{"formula": "Cs2Rb2IrCuC4", "sg": "P3m1", "xc": "MACE-MPA-0 (machine-learned potential)", "bulk elastic modulus [GPa]": 30}
{"formula": "Pb2SSe", "sg": "R-3m", "case": "neutral Se-on-S antisite, 28-atom cell, μ_i = μ_i(pure element)", "xc": "DFT-PBEsol", "remark": "doubtful", "formation energy E_f [eV]": 0.07}
{"formula": "In6Ga6Te2SSe9", "sg": "P31m", "xc": "PBE+D3(BJ)", "CBM effective mass [m_0]": 0.08}
{"formula": "NbSe2", "sg": "P63/mmc", "lab value": "volume = 21.44 Å³/atom (diffraction)", "xc": "r²SCAN+rVV10", "volume [Å³/atom]": 22.1}
{"formula": "scheelite ZrGeO4(001) slab", "case": "t_film = 5.3 Å", "xc": "DFT-PBEsol", "surface formation energy [J/m^2]": 1.07}
{"formula": "zinc-blende SiGe", "sg": "F-43m", "xc": "GFN1-xTB (tight binding)", "Voigt–Reuss–Hill shear modulus [GPa]": 39.00, "Young's modulus (Voigt–Reuss–Hill average) [GPa]": 99.99, "c11 [GPa]": 114.3, "c12 [GPa]": 57.39, "c44 [GPa]": 48.18, "Poisson's ratio from the Hill-averaged bulk and shear moduli": 0.282}
{"formula": "rutile VO2", "sg": "P42/mnm", "case": "(001) surface, 7.0 Å film", "xc": "DFT-PBEsol", "surface formation energy [J/m^2]": 1.44}
{"formula": "Ga5BAs6", "sg": "Pmm2", "case": "neutral missing Ga atom (site 1 of 3), calculated in a cell of 24 atoms", "xc": "WC", "theoretical max. energy gap near E_F [eV]": 0.226, "theoretical HOMO-LUMO energy gap ΔE_HL [eV]": 0.000}
{"formula": "rhombohedral GeSb2Te4", "lab value": "a = 4.25, c = 41 Å (selected-area electron diffraction), density = 6.467 g/cm³ (stable, layered, calculated from lattice parameters)", "xc": "DFT-PBE", "unit-cell parameter a [Å]": 4.324, "unit-cell parameter c [Å]": 39.37, "ρ_calc [g/cm^3]": 6.460, "mean nearest-neighbour distance [Å]": 3.022, "shortest interatomic distance d_min [Å]": 2.987}
{"formula": "rock salt PbTe(001) slab", "case": "t_film = 16.1 Å", "lab value": "PbTe (cubic, Fm-3m): electron affinity = 4.6 eV (298 K)", "xc": "DFT-r2SCAN", "electron affinity (EA) [eV]": 3.58}
{"formula": "CdZnSe2", "sg": "P3m1", "case": "(11-20) surface, 6.2 Å film", "xc": "DFT (LDA)", "remark": "doubtful: it includes the strain energy of another functional's geometry", "surface formation energy [J/m^2]": 0.49}
{"formula": "MnCo2Au", "sg": "Pmm2", "xc": "DFT-PBE", "D(E) averaged from about 0.2 eV below to about 0.2 eV above E_F [states/eV per atom]": 0.930, "⟨v_F⟩ [10⁵ m/s]": 2.306, "spin polarization near E_F [%]": -65.56, "maximum local spin moment [Bohr magnetons]": 3.456}
{"formula": "HfZrN2", "sg": "C2/m", "case": "(010) surface, 8.0 Å film", "xc": "DFT-PBEsol", "mean nearest-neighbour distance [Å]": 2.159, "vertical distance between the film's topmost and bottommost nuclei [Å]": 6.243, "shortest interatomic distance d_min [Å]": 2.120}
{"formula": "rock salt LuN", "lab value": "formation enthalpy = -339 kJ/mol (rock salt)", "xc": "MACE-MPA-0 (machine-learned potential)", "ΔE_f [eV atom⁻¹]": -1.92}
{"formula": "HgPBr", "sg": "Cm", "case": "atomically thin sheet, number of layers: 1", "xc": "DFT (LDA)", "remark": "doubtful", "electron work function [eV]": 3.74}
{"formula": "Sn2SSe(100) slab", "sg": "Pmn21", "case": "t_film = 4.1 Å", "xc": "DFT-PBEsol", "ionisation energy [eV]": 4.95}
{"formula": "Na2Cu2TeO6", "sg": "C2/m", "case": "neutral H in an interstitial position, calculated in a cell of 33 atoms", "xc": "PBEsol0", "theoretical HOMO-LUMO energy gap ΔE_HL [eV]": 2.034, "net magnetic moment of the simulation cell (spin only) [Bohr magnetons]": 1, "maximum local spin moment [Bohr magnetons]": 0.727}
{"formula": "4H-PbI2", "sg": "P63mc", "lab value": "PbI2 (P63mc): band gap = 2.46 eV (nanostructure, 6 nm, band-edge photoluminescence peak wavelength)", "xc": "PBE+D3(BJ)", "theoretical band-gap energy [eV]": 2.18}
{"formula": "TaW(100) slab", "sg": "Cmmm", "case": "t_film = 6.5 Å", "xc": "vdW-DF", "remark": "doubtful: it includes the strain energy of another functional's geometry", "surface formation energy [J/m^2]": 3.52}
{"formula": "Fe3Co2Ni", "sg": "P-3m1", "xc": "DFT-PBE", "remark": "without LO-TO splitting", "highest-frequency Γ mode without LO–TO splitting [cm^-1]": 258}
{"formula": "ZrMoCS", "sg": "P-6m2", "xc": "TPSS", "D(E) averaged from about 0.4 eV below to about 0.4 eV above E_F [states/eV per atom]": 0.498}
{"formula": "WSSe", "sg": "P3m1", "lab value": "WSSe (P3m1): optical gap = 1.84 eV (film, 1 layer, photoluminescence band centre)", "xc": "r²SCAN+D3(BJ)", "theoretical band-gap energy [eV]": 0.69}
{"formula": "zinc blende CuCl(110) slab", "case": "t_film = 7.5 Å", "xc": "DFT-HSE06", "electron affinity (EA) [eV]": 3.18}
{"formula": "RbTlO", "sg": "P4/nmm", "case": "substitutional P impurity at the O site, site fraction 1/8", "xc": "MACE-MPA-0 (machine-learned potential)", "substitution energy E_sub [eV]": 3.95}
{"formula": "HfZrH4", "sg": "Imma", "case": "substitutional Nb impurity at the Zr site (site 2 of 2), site fraction 1/4", "xc": "r²SCAN+rVV10", "substitution energy E_sub [eV]": 1.38}
{"formula": "InAl5N6", "sg": "Cm", "xc": "DFT-r2SCAN", "theoretical band-gap energy [eV]": 3.14}
{"formula": "Mg2Sn2As3(11-20) slab", "sg": "R3m", "case": "t_film = 4.1 Å", "xc": "DFT-PBEsol", "remark": "doubtful: it includes the strain energy of another functional's geometry", "surface formation energy [J/m^2]": 0.53}
{"formula": "GaB5As6", "sg": "Cm", "case": "Ge substituting for As (site 5 of 6), 1 in 18", "xc": "DFT-r2SCAN", "substitution energy E_sub [eV]": 0.73}
{"formula": "ZrP2O7", "sg": "Pa-3", "case": "substitutional N impurity at the O site (next to 2 P), site fraction 1/28", "xc": "DFT-PBE", "theoretical max. energy gap near E_F [eV]": 3.803, "theoretical HOMO-LUMO energy gap ΔE_HL [eV]": 0.000}
{"formula": "MgZnSc3AlO8", "sg": "R3m", "xc": "rigid-ion Morse (force field)", "bulk elastic modulus [GPa]": 174}
{"formula": "In4As3P", "sg": "P-43m", "case": "substitutional Si impurity at the P site, site fraction 1/4", "xc": "DFT (LDA)", "remark": "doubtful: it includes the strain energy of another functional's geometry", "substitution energy E_sub [eV]": 1.37}
{"formula": "orthorhombic PtSi(100) slab", "case": "t_film = 8.4 Å", "xc": "DFT-PBEsol", "mean nearest-neighbour distance [Å]": 2.384, "vertical distance between the film's topmost and bottommost nuclei [Å]": 7.298, "shortest interatomic distance d_min [Å]": 2.347}